Calculated properties

Calculations on molybdenum manganese fluoride (MoMnF5) [C2/c] with DFT-PBEsol yield a volume of 14.2 A^3/atom.
In experiments on MnFe2Al (Fm-3m), the saturation moment per atom is 0.295 μB (spontaneous magnetisation). Calculations on MnFe2Al [F-43m] with LDA (VWN) (remark: not the ground state) yield a net magnetic moment μ of 1.72 μB/atom.
Calculations on delafossite PdCoO2 (+2% uniaxial deformation along [0001]) with r²SCAN+SOC yield a N(E) within ~0.2 eV of E_F of 0.136 states/eV per atom.
With r²SCAN+D3(BJ)+SOC, we obtain for Nb4W5 [I4/mmm] a N(E) within ~0.2 eV of E_F of 0.564 states/eV per atom.
With PET-OMAD-S (machine-learned potential), we obtain for strontium silver arsenide (SrAgAs) [P-6m2] a compression modulus of 53 GPa.
With DFT-PBEsol, we obtain for sodium calcium iridium hydride (NaCaIrH6) [P4/nmm] ((001) biaxial strain, ε = +0.8%) a volume of 10.5 A^3/atom.
Calculations on Cs2HfO3 [Cmcm] with EV93 yield a mean high-frequency relative permittivity of 3.303 and a zero-frequency electronic refractive index (directional average) of 1.817.
With DFT-PBEsol, we obtain for Pb2Ga2O5 [Immm] a CBM effective mass of 0.85 m₀.
With DFT (LDA), we obtain for Ba2Cu4Sn3Bi intermetallic [P-4m2] (at the lattice parameters of Ba2Pd4Sn3Bi) a N(E) within ~0.2 eV of E_F of 0.470 states/eV per atom.
With DFT-PBEsol, we obtain for plutonium iron boride (PuFe3B2) [P6/mmm] (remark: doubtful) a calculated density of 11.48 g/cm3, an average nearest-neighbor distance ⟨d_NN⟩ of 2.151 angstrom, an a-axis lattice constant of 5.101 angstrom, a lattice parameter c of 2.781 angstrom and an average nearest-neighbor distance at the 4-coordinate Fe site of 2.025 angstrom.
Calculations on Pd3Au2AgIn2 intermetallic [R3m] with HISS yield a calculated electronic band gap of 0.00 eV.
Calculations on Ti4Rh4Sb3As [P-43m] with SOGGA yield a calculated electronic band gap of 0.76 eV.
With DFT-PBEsol, we obtain for Cu2In intermetallic [C2/m] a volume of 14.8 A^3/atom.
Calculations on barium gallium vanadium oxide (Ba2GaVO6) [Fm-3m] with DFT-HSE06 yield a formation enthalpy of -2.57 eV/atom.
Calculations on RhAgCu5Al intermetallic [Pmm2] with DFT-PBEsol yield a formation enthalpy of -0.03 eV/atom.
Calculations on C12H14Cl4N4O2Pt [P-1] (under 6 GPa) with DFT (LDA) (remark: doubtful) yield a hole effective mass (harmonic mean over directions) of 4.553 m₀.
With DFT (LDA), we obtain for Ba2IrNiZn6 intermetallic [R-3m] (+2% uniaxial deformation along [1-100]) a N(E) within ~0.2 eV of E_F of 0.358 states/eV per atom.
With HSE06+D3, we obtain for TiSHI [R3m] a calculated electronic band gap of 1.51 eV.
Calculations on V3As2 [P4/m] (-4.5% biaxial strain in the (110) plane, other dimensions held) with DFT-PBEsol yield a net magnetic moment μ of 0.06 μB/atom.
Calculations on Hf2Ta2Se7Te [Pm] with rev-vdW-DF2 yield a formation enthalpy of -0.96 eV/atom.
With mBEEF, we obtain for rubidium niobium oxide (RbNbO3) [R3m] a calculated electronic band gap of 3.61 eV.
Calculations on nickel indium tin antimonide (Ni4In3Sn2Sb) [P3m1] ((0001) biaxial strain, ε = -2.4%) with DFT-PBEsol yield a calculated electronic band gap of 0.00 eV.
With DFT-HSE06, we obtain for SnGeSc4S8 [R3m] a formation enthalpy of -1.51 eV/atom.
Calculations on a two-dimensional crystal of Ge2SeTe with DFT-r2SCAN yield an E_vac − E_CBM of 3.71 eV.